PET-OMat-S (machine-learned potential) run on AgBiAsI (space group P3m1) finished: average volume per atom = 30 Å³/atom
MACE-MPA-0 (machine-learned potential) run on CoNi2O3 (space group P-3m1) finished: average volume per atom = 10 Å³/atom
DFT-PBE run on Zn2SSe (space group P63mc) finished: average volume per atom = 22 Å³/atom
DFT-PBEsol run on SnSi2Ge3 (space group Cm) finished: average volume per atom = 23 Å³/atom
SevenNet-0 (machine-learned potential) run on Y3Al2 (space group P42/mnm) finished: average volume per atom = 26 Å³/atom
SCAN run on CsK (space group Pm-3m) finished: average volume per atom = 97 Å³/atom
DFT (LDA) run on orthorhombic germanium(II) sulfide finished: average volume per atom = 19 Å³/atom; vs expt.: volume = 20.48 Å³/atom (diffraction)
PBE+D3(BJ) run on Hf2ZrTiCl16 (space group P1) finished: average volume per atom = 27 Å³/atom
DFT-PBEsol run on Y3Ga4AlN8 (space group C222) finished: average volume per atom = 11 Å³/atom
DFT-PBE run on Si2CGe (space group R3m) finished: average volume per atom = 15 Å³/atom
rigid-ion Morse (force field) run on Mg2ZnO3 (space group Immm) finished: average volume per atom = 9 Å³/atom
DFT-r2SCAN run on CdHgS2 (space group Pca21) finished: average volume per atom = 26 Å³/atom
DFT-PBEsol run on In3AlP4 (space group P3m1) finished: average volume per atom = 24 Å³/atom
PET-OMat-S (machine-learned potential) run on Ca3S2Se (space group P-6m2) finished: average volume per atom = 25 Å³/atom
DFT-PBEsol run on HfWN2 (space group P-6m2) finished: average volume per atom = 12 Å³/atom
DFT-PBEsol run on TiTaAl4 (space group Amm2) finished: average volume per atom = 16 Å³/atom
DFT-PBEsol run on SnSi5Ge6 (space group Pm) finished: average volume per atom = 22 Å³/atom
DFT-PBE run on CdZn3O4 (space group P3m1) finished: average volume per atom = 13 Å³/atom
PET-OMat-S (machine-learned potential) run on rutile vanadium(IV) oxide (remark: doubtful: it relaxed to a cell whose proportions differ from the given one's by over 8%) finished: average volume per atom = 10 Å³/atom; vs expt.: volume = 9.77 Å³/atom (diffraction)
SevenNet-0 (machine-learned potential) run on LiNaS (space group F-43m) finished: average volume per atom = 20 Å³/atom
DFT-PBE run on GaAlN2 (space group P3m1) finished: average volume per atom = 11 Å³/atom
MACE-MPA-0 (machine-learned potential) run on CdZnGe2O6 (space group R3) finished: average volume per atom = 12 Å³/atom
DFT-PBEsol run on CsRb5Au2Ge8 (space group Pmm2) finished: average volume per atom = 33 Å³/atom
DFT-PBEsol run on geikielite (magnesium titanium trioxide) (space group R-3) finished: average volume per atom = 10 Å³/atom; vs expt.: volume = 10.25 Å³/atom (diffraction)